Computed values

Cr1 O8 Rb1 S2 (No. 147), +1.2% shear strain between [0001] and [1-100] by r²SCAN => largest atomic spin magnetic moment 2.843 μ_B, strain energy per atom 0.165 meV atom⁻¹, shear stress σ_s 0.307 GPa
Co1 Ge1 Pt1 Si1 (No. 99) by HSE (remark: doubtful: a missing or small moment may come from starting with too little spin, or none) => second-order elastic constant C13 168.1 GPa, second-order elastic constant C33 301.1 GPa, second-order elastic constant C44 98.56 GPa
Cu1 Ni1 Sn2 (No. 11) by r²SCAN => calculated energy band gap 0.00 eV
Br5 Cl1 O6 Os3 (No. 42), -1% uniaxial strain along [100] by r²SCAN+D3(BJ) => length of lattice vector a 5.194 angstrom, b-axis length 15.83 angstrom, length of lattice vector c 14.88 angstrom, theoretical density 5.981 g cm⁻³, average nearest-neighbour interatomic distance 2.099 angstrom, shortest bond length from O to its first coordination sphere 1.850 angstrom
ScPtNS (P4/mmm) by mBEEF => formation enthalpy -0.67 eV/atom
Co1 Mn2 N1 (No. 187) by SevenNet-0 (machine-learned potential) => second-order elastic constant C44 31.30 GPa, Poisson's ratio ν_H in the Hill approximation 0.389, polycrystalline P-wave velocity 5.341 km s⁻¹, shear sound speed (polycrystalline) 2.280 km s⁻¹, elastic Debye temperature θ_D 353.3 K
Co1 Fe6 Ni4 Pt1 (No. 38) by EAM (force field) => lowest optical-branch frequency at the BZ center (negative for an imaginary mode) 71.40 cm⁻¹
Cs3 O4 Sb1 (No. 44) by HSE06+BSE => lowest direct exciton binding energy 1.398 eV, E_opt (first bright exciton) 3.615 eV, BSE refractive index at 589 nm 1.829
stannite Ag₂ZnSiSe₄, -1% biaxial strain in the (001) plane by SevenNet-l3i5 (machine-learned potential) => strain energy per atom 0.840 meV atom⁻¹, average in-plane stress (tensile positive) -0.537 GPa
CdAlF5 (Immm) by optB88-vdW (remark: doubtful) => orientationally averaged effective hole mass (harmonic average) 4.092 m₀
SnMoS4 (Pmma), -0.8% biaxial strain in the (010) plane by rev-vdW-DF2 => V/N 19.7 Å³/atom
O2 Ta1 (No. 14) by HSE => calculated direct gap E_g,dir 1.364 eV [measured: O2 Ta1 (P42/mnm): band gap 0.3 eV (film, spectroscopic ellipsometry)]
Cl6 K1 Na1 Pu1 (No. 8), +1% biaxial strain in the (001) plane by MACE-MPA-0 (machine-learned potential) => V/N 34.3 Å³/atom
O12 Sc6 W1 (No. 148), at 1.5 GPa by AK13 (remark: doubtful) => conduction-band effective mass 5.95 m₀
As3 Bi1 C2 Y8 (No. 38) by GGA-PBEsol => DOS near E_F (about ±0.4 eV) 0.676 states/eV per atom
Cd1 Hg3 Mg1 Te5 (No. 160), at 3 GPa by HSE => length of lattice vector a 4.536 angstrom, length of lattice vector c 55.27 angstrom, theoretical density 6.963 g cm⁻³, average nearest-neighbour interatomic distance 2.767 angstrom, shortest bond length from Hg to its first coordination sphere 2.779 angstrom, longest Hg–X distance (X = first-shell neighbor) 2.788 angstrom
Cu1 Dy1 Pb1 (No. 216) by MACE-MPA-0 (machine-learned potential) => bulk modulus B_0 72 GPa
CoNi2Si4 (R-3m) by DFT-LDA => calculated energy band gap 0.00 eV
ZrSnPt2Se8 (C2/m) by PBE0 (remark: doubtful: it includes the strain energy of another functional's geometry) => energy relative to the P2/m ordering -17.82 meV atom⁻¹
CaZrNb2O8 (I-4m2), +4.5% shear strain between [110] and [001] by PET-OMAD-S (machine-learned potential) => strain energy per atom 1.677 meV atom⁻¹, shear stress σ_s 0.955 GPa
NpPt2 (Fd-3m) by PET-OMat-S (machine-learned potential) (remark: without LO-TO splitting) => top zone-centre optical mode 218 cm⁻¹
Al12 Cu1 Pt1 (No. 148) by MACE-MPA-0 (machine-learned potential) => bulk modulus B_0 95 GPa
Cr1 K3 O8 (No. 121) by AM05 => largest atomic spin magnetic moment 0.944 μ_B
Ba2 Bi1 O6 Sc1 (No. 148) by TPSS (remark: doubtful) => orientationally averaged effective hole mass (harmonic average) 1.360 m₀